Simulation summary

1. CsC8P (C2/m): DFT (r2SCAN) crystallographic density Dx 2.39 g/cm3, decomposition energy ΔEd (compound minus competing phases) 79 meV per atom, cohesion energy 6.55 eV/atom
2. ilmenite-type MgGeO3 (R-3): hybrid DFT (HSE06) net magnetic moment μ 0.0 μ_B/atom
3. orthorhombic KMoBr4 (Cmcm): r2SCAN+rVV10 E_f -1.1 eV/atom
4. orthorhombic RbNiFeF6 (Pmmm): r2SCAN+U fit to orders, Monte Carlo T_N (fit to magnetic configurations) 265 K
5. tetragonal KCrNbF6 (I-4m2): r2SCAN+U E_f -2.9 eV/atom
6. rhombohedral SrHfO3 (R-3c): PBE0 calculated minimum direct band gap 6.54 eV, crystallographic density Dx 7.61 g/cm3, decomposition energy ΔEd (compound minus competing phases) 5 meV per atom; vs lab value: SrHfO3 (Pnma): band gap = 6.1 eV (film, spectroscopic ellipsometry); SrHfO3 (orthorhombic perovskite, Pnma): density = 7.6 g/cm³
7. cubic Sr3Mg3Sb4 (I-43d): DFT (r2SCAN) volume 30 Å³/atom
8. Nd2TiO5 (Pnma): DFT (r2SCAN) E_f -3.6 eV/atom
9. AgNiF3 (R-3c): r2SCAN+U maximum local magnetic moment 1.74 μB, magnetic polarization J 0.00 T, lowest energy among non-FM spin configurations, referenced to FM -52.6 meV per magnetic atom
10. monoclinic MnSn2Se3 (P2_1/m): DFT (r2SCAN) E_f -0.6 eV/atom
11. tetragonal Zr3Bi (I-4): DFT-PBE E_f -0.3 eV/atom
12. tetragonal ReCo2Pd2 (I4/mmm), double counting: fixed, kelvin: 600: PBEsol+DMFT at 600 K with a fixed double counting proportion of states on the magnetic ions at the poorer edge of the DMFT band gap, defined as 0 if the gap is absent or set by a broad band 0.0 %
13. orthorhombic Cd3As2 (Cmcm): r2SCAN+rVV10 crystallographic density Dx 6.47 g/cm3, cohesion energy 2.14 eV/atom, total DOS at the Fermi energy 0.003 per eV per atom; vs lab value: Cd3As2 (I41/acd): density = 6.25 g/cm³ (300 K, X-ray)
14. monoclinic PdNb2S5 (C2/m): r2SCAN+rVV10 E_f -1.0 eV/atom
15. trigonal K2PdC2 (P-3m1): DFT (r2SCAN) calculated minimum direct band gap 1.60 eV; vs lab value: smallest direct gap = 2.55 eV (powder, diffuse reflectance)
16. Heusler Ru2MnGa (Fm-3m): DFT (r2SCAN) volume 13 Å³/atom